Computed values

[GW (G0W0 from PBEsol)] rock-salt MgO, +1% (110) biaxial strain: calculated Eg (direct) = 6.989 eV [observed: unstrained MgO (Fm-3m): band gap = 7.83 eV]
[PBE0@PBE] Ga2AlN3 (I-4m2): calculated Eg (direct) = 4.397 eV [observed: Ga2AlN3 (alloy, P63mc): band gap = 4.09 eV (film, photoluminescence peak)]
[PBEsol] BPd (Pnma), lattice fixed to that of CoB: mean NN distance = 1.914 angstrom, average distance from the Pd site to its 7 nearest neighbors = 2.098 angstrom
[r2SCAN] Br4K2Pt (P4/mmm): calculated Eg (direct) = 1.778 eV